[GGA-PBEsol] Br2LiRb (Immm), uniaxial [100] strain of -1.5%: volume = 30.4 Å³ per atom [measured: unstrained Br2LiRb (Cmcm): volume = 31.56 Å³/atom (diffraction)]
[HISS] Ag3Bi2Ce (P-3m1): volume = 25.0 Å³ per atom